DFT results

With DFT (r2SCAN), we obtain for Ta5CuAl4 (No. 123) a density of states within about 0.2 eV of the Fermi level of 0.494 states/eV per atom.

Calculations on Na5H4F (No. 166) (+1% (0001) biaxial strain, out-of-plane dimension fixed) with DFT-PBEsol yield a mean electron effective mass of 0.50 electron masses.

Calculations on Zr3Ir2RhAl3 (No. 189) with DFT-PBEsol (remark: without LO-TO splitting) yield a highest zone-center phonon frequency of 335 cm⁻¹.

Calculations on Li2GeTe3 (Imm2) with hybrid DFT (HSE06) yield a calculated band gap of 0.63 eV.

With HISS, we obtain for Ti2InTe4 (P2/m) a calculated band gap of 0.00 eV.

With BEEF-vdW, we obtain for Al4As3Sb (P-4m2) a calculated smallest direct gap of 1.129 eV.

Calculations on Fe4CoNi15 (No. 123) (-3% axial strain in the [110] direction) with optPBE-vdW yield a density of states within about 0.4 eV of the Fermi level of 1.014 states/eV per atom, a spin polarisation near the Fermi level of -64.43 % and a largest spin moment on one atom of 2.793 μB.

With hybrid DFT (HSE06), we obtain for Ag2Cu2Zn (No. 166) (keeping the Pt2Cu2Zn lattice) a calculated band gap of 0.00 eV.

Calculations on LiNbRhTl (No. 216) with DFT-PBEsol yield a density of 10.70 g/cm³, a mean distance to the nearest neighbour of 2.738 Å, a lattice constant a of 6.323 Å and a mean distance from the Nb site to its 8 nearest neighbours of 2.738 Å.

With hybrid DFT (HSE06), we obtain for Ga2Al3NP4 (No. 160) a volume of 18.3 Å³ per atom.

In the lab, Li2O (Fm-3m) at ambient pressure shows a volume of 8.18 Å³/atom (diffraction). Calculations on Li2O (No. 62) (at 12 GPa) with DFT-PBEsol yield a volume of 6.8 Å³ per atom.

With rVV10, we obtain for C5H10CdN4O4S2 (No. 19) (at 6 GPa) a calculated smallest direct gap of 3.673 eV.

With MACE-MPA-0 (machine-learned potential), we obtain for BaGe7P12 (R-3) (-2% biaxial strain in the (0001) plane) an energy relative to the unstrained cell of 6.502 meV/atom and a mean in-plane stress, positive in tension of -2.501 GPa.

With HSE12s, we obtain for In5GaP3Sb3 (No. 156) (+2.4% axial strain in the [0001] direction) a calculated band gap of 0.00 eV.

With PET-MAD-S 1.6 (machine-learned potential), we obtain for BaSiF6 (R-3) a bulk modulus of 28 GPa.

Calculations on MoIrCo3Ni3 (P-4m2) with hybrid DFT (HSE06) (remark: doubtful) yield a volume of 12.4 Å³ per atom.